DFT results

When Co4FeVS8 (#160) is calculated with HSE06, the electronic DOS in a window of about ±0.4 eV centered on the Fermi energy is 0.345 states/eV per atom.

When La2NiPtGa4Al8 (I4/mmm) is calculated with r²SCAN, the electronic DOS in a window of about ±0.4 eV centered on the Fermi energy is 0.204 states/eV per atom, the Hill-averaged shear modulus G_H is 62.94 GPa, the E_VRH is 155.9 GPa, the C11 is 168.0 GPa, the C12 is 70.08 GPa and the C13 is 61.65 GPa.

When Ba3Mn2O3S4 (#173) (at the lattice parameters of Ba3V2O3S4) is calculated with r²SCAN+rVV10, the electronic DOS in a window of about ±0.4 eV centered on the Fermi energy is 0.185 states/eV per atom, the spin polarisation of the electronic states near the Fermi level is 99.43 % and the highest spin magnetic moment among all atomic sites is 3.838 μB.

When ZrSn3Se6Te2 (P3m1) is calculated with HSE06, the electronic DOS in a window of about ±0.4 eV centered on the Fermi energy is 0.122 states/eV per atom.

We ran PBEsol on HfZrTi6Mn4 (I4/mmm) (at 5 GPa) (remark: doubtful: the average over energy may be far from the value at the Fermi level itself, and can even change the other way) and found that its electronic DOS in a window of about ±0.4 eV centered on the Fermi energy is 1.190 states/eV per atom.

When Mn3GaVSe8 (#160) ((0001) biaxial strain, ε = +0.5%) is calculated with r²SCAN (remark: doubtful), the electronic DOS in a window of about ±0.4 eV centered on the Fermi energy is 0.292 states/eV per atom, the spin polarisation of the electronic states near the Fermi level is 39.89 % and the highest spin magnetic moment among all atomic sites is 3.018 μB.

When AsS (Cmc21) (at 4.5 GPa) is calculated with LDA, the electronic DOS in a window of about ±0.4 eV centered on the Fermi energy is 0.365 states/eV per atom.

When HgMn6Te7 (#119) is calculated with PBEsol, the electronic DOS in a window of about ±0.4 eV centered on the Fermi energy is 0.613 states/eV per atom, the spin polarisation of the electronic states near the Fermi level is -63.15 % and the highest spin magnetic moment among all atomic sites is 4.252 μB.

When Sn3Pt2Se10 (#164) (at the lattice parameters of Sn3Pt2S10) is calculated with HSE06+D3(BJ), the electronic DOS in a window of about ±0.4 eV centered on the Fermi energy is 0.061 states/eV per atom.

When Ta6AlGa (#115) is calculated with r²SCAN, the electronic DOS in a window of about ±0.4 eV centered on the Fermi energy is 1.087 states/eV per atom.

When MgHfPtZn (P-42m) is calculated with HSE06, the electronic DOS in a window of about ±0.4 eV centered on the Fermi energy is 0.304 states/eV per atom.

We ran HSE06 on RuGe2 (I4/mcm) and found that its electronic DOS in a window of about ±0.4 eV centered on the Fermi energy is 0.377 states/eV per atom, its Hill-averaged shear modulus G_H is 86.17 GPa, its E_VRH is 222.9 GPa, its C11 is 307.7 GPa, its C12 is 125.6 GPa and its C13 is 106.0 GPa.

When Ba4Cu8SnBiAs6 (#121) (at the lattice parameters of Ba4Ag8SnBiAs6) is calculated with PBEsol, the electronic DOS in a window of about ±0.4 eV centered on the Fermi energy is 0.363 states/eV per atom.

When Ta2RuCo (#123) (12 GPa) is calculated with PBEsol, the electronic DOS in a window of about ±0.4 eV centered on the Fermi energy is 0.916 states/eV per atom and the highest spin magnetic moment among all atomic sites is 1.050 μB.

When phosphorus(V) iodide (PI5) (#129) (2 GPa) is calculated with LDA (remark: doubtful), the electronic DOS in a window of about ±0.4 eV centered on the Fermi energy is 0.699 states/eV per atom.

We ran optB86b-vdW on indium monoantimonide (InSb) (#53) (uniaxial [001] strain of +3%) and found that its electronic DOS in a window of about ±0.4 eV centered on the Fermi energy is 0.554 states/eV per atom.

When Hf2Zr2RuRh3 (#6) (Amm2 chemical order, 20% hetero-pairs) is calculated with HSE06, the electronic DOS in a window of about ±0.4 eV centered on the Fermi energy is 0.361 states/eV per atom.

We ran r²SCAN on WTiCrC3 (#187) (P-6m2 chemical order, 0% hetero-pairs) and found that its electronic DOS in a window of about ±0.4 eV centered on the Fermi energy is 0.424 states/eV per atom, its spin polarisation of the electronic states near the Fermi level is 15.65 %, its highest spin magnetic moment among all atomic sites is 0.165 μB and its energy relative to the P3m1 ordering is 2.903 meV per atom.

When TaRuCu3Pt (Cm) (Cm order with 42% unlike pairs) is calculated with MS-PBEl, the electronic DOS in a window of about ±0.4 eV centered on the Fermi energy is 0.696 states/eV per atom.

Experiment gives ZnV2O4 (I41/amd) at ambient pressure an ordered moment of 0.65 μB (for V, 1.8 K, neutron powder diffraction). We ran AM05 on tetragonal ZnV2O4 (6 GPa) and found that its electronic DOS in a window of about ±0.4 eV centered on the Fermi energy is 0.624 states/eV per atom and its highest spin magnetic moment among all atomic sites is 1.416 μB.

We ran HSE06 on Ru2In3Pb (#69) and found that its electronic DOS in a window of about ±0.4 eV centered on the Fermi energy is 0.420 states/eV per atom.

We ran r²SCAN on Pd4Cu3Ga (#69) and found that its electronic DOS in a window of about ±0.4 eV centered on the Fermi energy is 0.241 states/eV per atom.

We ran rev-vdW-DF2 on C12H12Cl4AgN2 (P-1) (remark: doubtful: a missing or small moment may come from starting with too little spin, or none) and found that its electronic DOS in a window of about ±0.4 eV centered on the Fermi energy is 0.083 states/eV per atom.

We ran PBEsol on NaRhAs (#198) (at the lattice parameters of SrRhAs) and found that its electronic DOS in a window of about ±0.4 eV centered on the Fermi energy is 0.600 states/eV per atom.

We ran N12 on Cu2SnTe3 (#9) and found that its electronic DOS in a window of about ±0.4 eV centered on the Fermi energy is 0.235 states/eV per atom.

When MgAgHg2Te4 (#40) is calculated with HSEsol, the electronic DOS in a window of about ±0.4 eV centered on the Fermi energy is 0.388 states/eV per atom.

When Hf2MnPt9 (#123) (ferromagnetic order) is calculated with AM05, the electronic DOS in a window of about ±0.4 eV centered on the Fermi energy is 0.520 states/eV per atom, the spin polarisation of the electronic states near the Fermi level is 22.84 % and the highest spin magnetic moment among all atomic sites is 3.837 μB.

When Nb3Mo13 (#38) (20 GPa) is calculated with HISS, the electronic DOS in a window of about ±0.4 eV centered on the Fermi energy is 0.392 states/eV per atom.

When Sb2AsTe (#12) is calculated with HSE06, the electronic DOS in a window of about ±0.4 eV centered on the Fermi energy is 0.506 states/eV per atom.

When SrRu2GeAs (#42) (Fmm2 configuration) is calculated with rSCAN, the electronic DOS in a window of about ±0.4 eV centered on the Fermi energy is 0.451 states/eV per atom.

We ran BEEF-vdW on Sr4In2Zn6Sn3Ge5 (Fmm2) (+1.5% biaxial strain in the (001) plane) and found that its electronic DOS in a window of about ±0.4 eV centered on the Fermi energy is 0.239 states/eV per atom.

When Ta2Ag9Ni (#123) is calculated with PBEsol+SOC (remark: doubtful), the electronic DOS in a window of about ±0.4 eV centered on the Fermi energy is 1.160 states/eV per atom.